First-principles data

- potassium trisulfide (Cmc21): SevenNet-0+D3(BJ) (machine-learned potential) (remark: doubtful: it relaxed to a cell whose proportions differ from the given one's by over 8%) cell volume per atom 26 Å³/atom; vs lab value: volume 27.08 Å³/atom (diffraction)